Computed values

Calculations on tetrataenite (NiFe) (+0.5% biaxial strain in the (001) plane) with r²SCAN yield a DOS near EF (about ±0.2 eV) of 0.605 states/eV per atom, an average Fermi velocity of 5.230 10⁵ m/s, a spin polarization ratio near the Fermi energy of -57.17 %, a highest spin magnetic moment among all atomic sites of 2.919 Bohr magnetons, an elastic strain energy of 0.324 meV atom⁻¹ and a mean in-plane stress σ∥ (positive = tensile) of 1.356 GPa. When unstrained NiFe (alloy, Fm-3m) is measured, the ordered moment is 2.6 μB (for Fe, neutron diffuse scattering).
Calculations on La3Ni4Sn4 (space group #71) with PBE yield a highest spin magnetic moment among all atomic sites of 0.000 Bohr magnetons.
With r²SCAN+D3(BJ), we obtain for ordered W0.25Mo0.75Se0.25Te1.75 (space group #6) (+1.6% biaxial strain in the (001) plane) (remark: doubtful) an elastic strain energy of 5.578 meV atom⁻¹.
With r²SCAN0, we obtain for tetragonal PbTiO3 (space group #99) (+3% biaxial strain in the (110) plane, other dimensions held) a computed band gap of 4.0 eV.
With LDA, we obtain for AlB6N7 (space group #42) a direction-averaged hole mass mh (harmonic mean) of 1.107 m₀.
Calculations on ordered In0.75Ga0.25Te0.25Se0.75 (space group #8) (+2% uniaxial strain along [001]) with PBE+D3(BJ) yield an elastic strain energy of 1.821 meV atom⁻¹ and an axial stress under uniaxial loading (tensile positive) of 1.073 GPa.
With GW (G0W0 from PBE), we obtain for ordered Hf0.5Ti0.5O2 (space group #119) a computed Eg^dir of 4.153 eV.
Calculations on IrO2 (space group Pa-3) with MACE-MPA-0 (machine-learned potential) yield an incompressibility of 262 GPa.
Calculations on EuGe2 (space group P6/mmm) (+3% biaxial strain in the (0001) plane) with LDA yield an out-of-plane strain normal to (0001) of -1.642 %.
Calculations on ordered Zr0.25Ti0.75Si0.5Ge0.5 (space group #6) (+1.6% biaxial strain in the (010) plane) with MACE-MPA-0 (machine-learned potential) yield a mean atomic volume of 16 Å³/atom.
Calculations on a 2D sheet of In2GaSe3 (+1% uniaxial strain along a shortest lattice vector, other dimensions held) with HSE06@PBE yield a computed band gap of 2.3 eV.
Calculations on HfWTi2O8 (space group #47) with HSE06 yield a computed band gap of 0.0 eV.
Calculations on spinel CuCr2Se4 with HSE03 yield a net spin moment of 0.8 μB per atom. In the lab, it shows a saturation moment per atom of 0.706 μB (normal spinel).
With PBEsol, we obtain for CuAu-I-type MnPd (remark: not the ground state) a D_calc of 9.242 g/cc, a mean nearest-neighbour (NN) spacing of 2.672 angstrom, a unit-cell edge length a of 2.936 angstrom, a cell length c of 3.363 angstrom and a ⟨dNN⟩ (Mn site, 12-fold coordination) of 2.760 angstrom. In experiments on it, a = 2.877, c = 3.585 Å (diffraction).
With PBE, we obtain for cinnabar-type HgTe (+2% biaxial strain in the (0001) plane, other dimensions held) an electron band mass of 0.51 m₀. As measured, HgTe (F-43m) has an electron mass of 0.029 m_e (5.1e+17 carriers per cm³, 300 K, at Fermi level, degenerate n-type, transverse magnetic field thermopower).
With LAK, we obtain for BaInBi (space group #109) a DOS near EF (about ±0.2 eV) of 0.448 states/eV per atom.
Calculations on MnFePt (space group #156) (on the lattice of MnFeNi) with PW91 yield a DOS near EF (about ±0.2 eV) of 1.070 states/eV per atom and an average Fermi velocity of 3.741 10⁵ m/s.
With Tersoff (force field), we obtain for beta-cristobalite SiO2 (space group #227) (-0.5% biaxial strain in the (111) plane) an elastic strain energy of 0.501 meV atom⁻¹ and a mean in-plane stress σ∥ (positive = tensile) of -0.878 GPa.
Calculations on Ta2Nb2VC5 (space group Imm2) with PBEsol yield a computed band gap of 0.0 eV.
Calculations on MgZnHgTe3 (space group C222) with PBEsol yield a mean atomic volume of 32 Å³/atom.
With MACE-MPA-0 (machine-learned potential), we obtain for LuInSi2O7 (space group #5) a mean atomic volume of 13 Å³/atom.
With PBE, we obtain for potarite (PdHg) (space group P4/mmm) an E_f of -0.2 eV atom⁻¹. In experiments on it, the formation enthalpy is -11.3 kcal/mol.
Calculations on Al5PAs4 (space group R3m) with GFN1-xTB (tight binding) yield a mean atomic volume of 22 Å³/atom.
Calculations on BeCd4Zn3Te8 (space group #6) (-1% biaxial strain in the (100) plane) with PBE+D3(BJ) yield an electron band mass of 0.12 m₀.
With PBE+D3, we obtain for AlBNSb (space group P-6m2) a lowest zone-centre optic mode frequency (negative when imaginary) of -232.3 cm^-1.
Calculations on BiSb3Sn4O14 (space group #166) with MACE-MPA-0+D3(BJ) (machine-learned potential) yield a mean atomic volume of 13 Å³/atom.
Calculations on Co8SiGe3 (space group P-6m2) with PBEsol yield a mean atomic volume of 11 Å³/atom.
Calculations on La-123 (Ba2LaCu3O7) with PET-MAD-S 1.6 (machine-learned potential) yield a mean atomic volume of 14 Å³/atom.
Calculations on Ag3Cu3In2 (space group #6) with PBE yield a D_calc of 9.221 g/cc, a mean nearest-neighbour (NN) spacing of 2.740 angstrom, a unit-cell edge length a of 5.097 angstrom, a b lattice parameter of 4.607 angstrom, a cell length c of 5.715 angstrom and a β (conventional cell) of 93.25 degrees.
With HSE06@PBE, we obtain for ordered W0.75Mo0.25Se2 (space group #25) (+3% uniaxial strain along [010], other dimensions held) a computed Eg^dir of 1.528 eV.
Calculations on a sheet of Al4Te2SeS with PBEsol yield an E_f of -0.5 eV atom⁻¹.
With revTPSS, we obtain for Hf2Ta3C5 (space group R-3m) (+0.5% uniaxial strain along [1-100]) a DOS near EF (about ±0.2 eV) of 0.251 states/eV per atom.